formula	symmetry	case	observed	theory	remark	calculated band gap E_g [eV]
Y2PTe	P63/mmc	(11-20) surface, 6.1 Å film	-	r2SCAN+SOC	-	0.00
orthorhombic Ti₆TaIn₅	Cmmm	(010) facet, 13.1 Å film	-	OFR2	-	0.00
V5Ru2Fe	I4/mmm	(100) surface, 8.3 Å film	-	HISS	-	0.00
tetragonal Ta₅Rh	P4/mmm	-	-	MS-B86bl	-	0.00
tetragonal Zr₄TiZn	P4/mmm	-	-	SG4	-	0.00
tetragonal SrCa₂Zn₃	P4/mmm	(101) facet, 10.5 Å film	-	mTASK	-	0.00
orthorhombic Hf₆Re₂WPt₃	Cmmm	-	-	HSEsol	-	0.00
tetragonal BaNiSnGe₂	I4mm	-	-	HSE06 hybrid DFT	-	0.00
HfTiAsP	P-3m1	(11-20) surface, 5.4 Å film	-	HSE06 hybrid DFT	-	0.00
monoclinic Mg₂C₃	C2/m	(010) facet, 11.6 Å film	-	HSE06 hybrid DFT	-	2.47
trigonal Sr₂Ag₆Sn	P3̄m1	(101̄0) facet, 10.3 Å film	-	r2SCAN meta-GGA	-	0.00
Sr₆RhSb₂	-	slab model of the (101̄0) surface, about 8 Å thick (on the ordered crystal's own axes), with Ba for the outermost Sr	-	HSE06 hybrid DFT	-	0.00
monoclinic TiPd	P2₁/m	(010) facet, 6.8 Å film	-	HSE06 hybrid DFT	-	0.00
orthorhombic perovskite ZnGeO₃	-	(100) facet, 7.6 Å film	-	DFT (PBEsol)	-	1.45
CsAuTe2Se	C2/c	(001) surface, 11.4 Å film	-	EV93	-	1.18
trigonal CoSeS	P3m1	freestanding sheet, 3 layers	-	rVV10	-	0.00
Na2ZnSiSe4	I-4	(100) surface, 6.7 Å film	-	HSE06 hybrid DFT	-	3.16
Cs2IrCl4Br2	I4/mmm	(101) surface, 11.9 Å film	-	HSE06 hybrid DFT	-	1.28
CdI2-type VBr₂	P3̄m1	freestanding sheet, 1 layer	-	evGW0@r2SCAN	not the ground state	5.38
hexagonal Ta₂NbVN₄	P6̄m2	(112̄0) facet, 5.8 Å film	-	PBEsol+DMFT	-	0.00
monoclinic Rh₂AsBi	P2₁/c	-	-	HSE06 hybrid DFT	-	0.00
cubic ScZrRuFe	F4̄3m	(110) facet, 4.5 Å film	-	DFT (PBEsol)	-	0.00
tetragonal PtAu₃	I4/mmm	(100) facet, 8.2 Å film	-	DFT-LDA	-	0.00
monoclinic LuScCF₂	C2/m	-	-	HSE06 hybrid DFT	-	1.78
Ag₂In	-	slab model of the (101) surface, about 8 Å thick ({610} on the underlying cubic axes), with Au for the outermost In	-	HSE06 hybrid DFT	-	0.00
tetragonal Pt₅Cu₄	I4/mmm	(110) facet, 11.4 Å film	-	HSE06 hybrid DFT	-	0.00
rhombohedral Sc₃S₂	R3̄m	(112̄0) facet, 7.1 Å film	-	HISS	-	0.00
tetragonal Hf₄TiN₅	I4/m	(110) facet, 10.0 Å film	-	r2SCAN meta-GGA	-	0.00
KAuBr₃	-	slab model of the (100) surface, about 11 Å thick (on the ordered crystal's own axes), with I for the outermost Br	-	HISS	-	1.04
hexagonal ScPdSi	P6̄m2	(112̄0) facet, 6.3 Å film	bulk ScPdSi (Pnma): band gap = 0 eV (a metal, no gap)	r2SCAN+SOC	-	0.00
monoclinic HfTi₃C₂N₂	C2/m	-	-	HISS	-	0.00
rhombohedral Rh₄NiSi₂	R3̄m	-	-	HSE06 hybrid DFT	-	0.00